formula	symmetry	case	expt.	functional	cell volume per atom [Å³ per atom]
SrRuO3	Imma	-	SrRuO3 (Pnma): volume 12.08 Å³/atom (diffraction)	PBEsol	11.9
Ti2IrRh5	I4/mmm	-	-	PBEsol	13.8
CuSnO2	C2/m	(010) in-plane biaxial strain of -4.5%	-	rVV10	16.3
CdSb2SeSCl2	Cm	-	-	PBEsol	25.7
TaRu3	Pm-3m	-	-	r2SCAN	14.5
LiIBr2	P6_3/mmc	-	-	PBEsol	30.3
Al7P2As3Bi2	R3m	(0001) in-plane biaxial strain of +0.8%	-	SG4	24.4
LaInSe3	R3m	-	-	rev-vdW-DF2	31.1